Q: What does r2SCAN+rVV10 give for BeFeF$_4$ (Cmcm, No. 63) (remark: without LO-TO splitting)?
A: The highest optical phonon frequency at Γ is 886 cm^-1.

Task: estimate the r2SCANh result for NdPaO4 (I41/amd) (remark: without LO-TO splitting).
Answer: highest optical phonon frequency at Γ 652 cm^-1

Q: What does r2SCANh give for lutetium tungstate (Pba2, No. 32) (remark: without LO-TO splitting)?
A: The highest optical phonon frequency at Γ is 1035 cm^-1.

Q: What does r2SCAN+U give for divanadium pentoxide (P2$_1$/c, No. 14) (remark: without LO-TO splitting)?
A: The highest optical phonon frequency at Γ is 1080 cm^-1.
In the lab, V2O5 (layered V2O5 (PDF 41-1426), Pmmn) shows a highest zone-centre phonon of 996 cm⁻¹ (powder, operando Raman spectroscopy).

Task: estimate the DFT-HSE06 result for SrLaZrTaO$_4$N$_2$ (Pc, No. 7) (remark: without LO-TO splitting).
Answer: highest optical phonon frequency at Γ 953 cm^-1

Task: estimate the DFT-r2SCAN result for TlGaO$_3$ (P6$_3$/mmc, No. 194) (remark: without LO-TO splitting).
Answer: highest optical phonon frequency at Γ 641 cm^-1

Q: What does r2SCANh give for ZnTiMoO$_6$ (R3, No. 146) (remark: without LO-TO splitting)?
A: The highest optical phonon frequency at Γ is 833 cm^-1.

Q: What does DFT-r2SCAN give for magnesium dititanate (C2/c, No. 15) (remark: without LO-TO splitting)?
A: The highest optical phonon frequency at Γ is 787 cm^-1.
Experimentally, MgTi2O5 (alloy, Cmcm) has a highest zone-centre phonon of 784.4 cm⁻¹ (Raman).

Task: estimate the r2SCAN+U result for CaFe$_3$Ti$_4$O$_{12}$ (Im$\bar{3}$, No. 204) (remark: without LO-TO splitting).
Answer: highest optical phonon frequency at Γ 748 cm^-1

Q: What does DFT-r2SCAN give for LiAg$_2$SbSeS$_3$ (Pmn2$_1$, No. 31) (remark: without LO-TO splitting)?
A: The highest optical phonon frequency at Γ is 356 cm^-1.

Q: What does DFT-r2SCAN give for KNa$_2$PO$_4$ (P2$_1$/c, No. 14) (remark: without LO-TO splitting)?
A: The highest optical phonon frequency at Γ is 1086 cm^-1.

Task: estimate the DFT-r2SCAN result for Hf2TiO6 (C2/c) (remark: without LO-TO splitting).
Answer: highest optical phonon frequency at Γ 829 cm^-1

Task: estimate the r2SCAN+rVV10 result for Bi$_2$O$_2$(TeO$_3$) (C2/c, No. 15) (remark: without LO-TO splitting).
Answer: highest optical phonon frequency at Γ 766 cm^-1
In experiments on Bi2O2(TeO3) (Aem2), the highest zone-centre phonon is 762 cm⁻¹ (nanostructure, 20 nm, Raman).

Task: estimate the DFT-HSE06 result for Rb3As4OBr2Cl4F7 (P1) (remark: without LO-TO splitting).
Answer: highest optical phonon frequency at Γ 796 cm^-1

Q: What does r2SCAN0 give for RbLuYSbO$_6$ (C2, No. 5) (remark: without LO-TO splitting)?
A: The highest optical phonon frequency at Γ is 754 cm^-1.

Q: What does r2SCANh give for lead(II) zirconate (R$\bar{3}$, No. 148) (remark: without LO-TO splitting)?
A: The highest optical phonon frequency at Γ is 667 cm^-1.

Q: What does DFT-PBEsol give for Hf$_7$SnO$_{16}$ (I$\bar{4}$m2, No. 119) (remark: without LO-TO splitting)?
A: The highest optical phonon frequency at Γ is 725 cm^-1.

Q: What does DFT-HSE06 give for TeSeO$_4$ (Ima2, No. 46) (remark: without LO-TO splitting)?
A: The highest optical phonon frequency at Γ is 862 cm^-1.

Q: What does PBE0 give for Lu6HfO11 (Cmc21) (remark: without LO-TO splitting)?
A: The highest optical phonon frequency at Γ is 651 cm^-1.

Q: What does DFT-r2SCAN give for barium perrhenate (P$\bar{3}$, No. 147) (remark: without LO-TO splitting)?
A: The highest optical phonon frequency at Γ is 1017 cm^-1.

Q: What does r2SCAN0 give for strontium oxyorthosilicate (P4/ncc, No. 130) (remark: without LO-TO splitting)?
A: The highest optical phonon frequency at Γ is 1027 cm^-1.

Task: estimate the r2SCANh result for zinc-blende GaP (F-43m) (remark: without LO-TO splitting).
Answer: highest optical phonon frequency at Γ 364 cm^-1
When it is measured, the highest zone-centre phonon is 364.8 cm⁻¹ (far-infrared ellipsometry).

Task: estimate the DFT-r2SCAN result for Na5(CN2)2(N3) (I4/mmm) (remark: without LO-TO splitting).
Answer: highest optical phonon frequency at Γ 2176 cm^-1

Task: estimate the r2SCANh result for sodium metaniobate (P$\bar{3}$1c, No. 163) (remark: without LO-TO splitting).
Answer: highest optical phonon frequency at Γ 764 cm^-1

Q: What does DFT-r2SCAN give for 3C-carborundum (F$\bar{4}$3m, No. 216) (remark: without LO-TO splitting)?
A: The highest optical phonon frequency at Γ is 799 cm^-1.
Measurements on it find a highest zone-centre phonon of 797.5 cm⁻¹ (3C (zinc blende), 292 K, FTIR reflectance).

Task: estimate the DFT-r2SCAN result for Cu(BF4)F (P21/c) (remark: without LO-TO splitting).
Answer: highest optical phonon frequency at Γ 1187 cm^-1

Q: What does r2SCAN+U give for molybdic anhydride (P6$_3$/mcm, No. 193) (remark: without LO-TO splitting)?
A: The highest optical phonon frequency at Γ is 1019 cm^-1.
In experiments on MoO3 (Pnma), the highest zone-centre phonon is 996 cm⁻¹ (298 K, b_u Mo-O stretch, infrared).

Q: What does r2SCAN+U give for Mn$_2$TiO$_6$ (C2/m, No. 12) (remark: without LO-TO splitting)?
A: The highest optical phonon frequency at Γ is 807 cm^-1.

Task: estimate the DFT-HSE06 result for AlNb$_3$O$_6$ (P6$_3$22, No. 182) (remark: without LO-TO splitting).
Answer: highest optical phonon frequency at Γ 761 cm^-1

Task: estimate the DFT-r2SCAN result for inverse perovskite Ba$_3$GeO (Pnma, No. 62) (remark: without LO-TO splitting).
Answer: highest optical phonon frequency at Γ 297 cm^-1

Task: estimate the r2SCAN+U result for tungstia (Cc, No. 9) (remark: without LO-TO splitting).
Answer: highest optical phonon frequency at Γ 1005 cm^-1

Q: What does DFT-r2SCAN give for boron fluoride oxide (Pca2$_1$, No. 29) (remark: without LO-TO splitting)?
A: The highest optical phonon frequency at Γ is 1349 cm^-1.